Pb2Ir2O5 [P4/mmm] / SCAN / calculated bandgap energy 0.0 eV
ClMg₂P [R3m] / PBE+D3(BJ) / C33 33.51 GPa / C44 11.32 GPa / Poisson's ratio (Voigt–Reuss–Hill average) 0.348
ordered InSe₀.₅S₀.₅ [P3m1] / PBE+D3(BJ) / calculated bandgap energy 0.5 eV
CoNi₃Si₈ [P4/mmm] / DFT-PBE / mean atomic volume 13 Å³/atom
germanium(II) sulfide, 2D sheet / DFT-PBEsol (remark: without LO-TO splitting) / maximum zone-center phonon frequency (no LO-TO splitting) 330 cm⁻¹
MoSTe₃W [P3m1] / DFT (LDA) / m_h* (harmonic average over directions) 1.108 m0
B₂NP [P4̄m2] / PBE+D3 / lowest Γ-point phonon frequency excluding acoustic modes (imaginary reported as negative) 417.1 cm⁻¹
Mn₃Ni₄O₁₂Pb [Im3̄] / PBE+U / lattice parameter a 7.422 Å
monoclinic barium bismuth oxide [C2/m] / AM05 / mean atomic volume 17 Å³/atom [measured: volume 16.35 Å³/atom (diffraction)]
Zn2SSe [P3m1] / DFT-PBE / conduction-band effective mass 0.14 m0
Co₃Ge₂SiTi₃ [P6̄2c] / MACE-MPA-0 (machine-learned potential) / compression modulus 182 GPa
Al2NP [P3m1] / PET-OMat-S (machine-learned potential) / formation enthalpy -0.7 eV per atom
cubic spinel cobalt ferrite / DFT-PBE / mean atomic volume 10 Å³/atom
Hf5N5O2 [C2/m] / DFT (r2SCAN) (remark: doubtful: it includes the strain energy of another functional's geometry) / formation enthalpy -2.3 eV per atom
La₄Rh₃ [I4̄3d], (110) plane strained biaxially by +0.5% / DFT-PBE / mean atomic volume 26 Å³/atom [measured: unstrained La4Rh3 (I-43d): volume 25.70 Å³/atom (diffraction)]
AgBiClP [Pm], at a pressure of 1.5 GPa / DFT-PBE / mean atomic volume 23 Å³/atom
RuSnTi [P6₃/mmc] / DFT (r2SCAN) (remark: doubtful: it includes the strain energy of another functional's geometry) / formation enthalpy -0.4 eV per atom
AlGa₂N₃ [Immm], -3% [100] uniaxial strain / DFT-PBEsol / total (electronic + ionic) dielectric constant 40
CuMn₂SbSe₄ [Cm] / DFT-PBEsol (remark: doubtful: the gap is so narrow that the bands may be inverted) / conduction-band effective mass 0.56 m0
K₂NiO₂ [I4/mmm], ε_biax = -3% in the (001) plane, all other strains zero / DFT-PBEsol / lowest Γ-point phonon frequency excluding acoustic modes (imaginary reported as negative) 89.32 cm⁻¹
B2 MnNi [Pm3̄m], (110) plane strained biaxially by -1.2% / PBE+rVV10L (remark: not the ground state) / calculated bandgap energy 0.0 eV [measured: unstrained MnNi (L1_0, P4/mmm): band gap 0 eV (a metal, no gap)]
AgNi [R3̄m], (112̄0) plane strained biaxially by +1% / DFT-PBE / calculated bandgap energy 0.0 eV
GaN₃Sc₂ [Immm] / MACE-MPA-0 (machine-learned potential) / mean atomic volume 11 Å³/atom
NiAs-type CrSb [P63/mmc], at 15 GPa / DFT-PBE / lowest Γ-point phonon frequency excluding acoustic modes (imaginary reported as negative) 164.7 cm⁻¹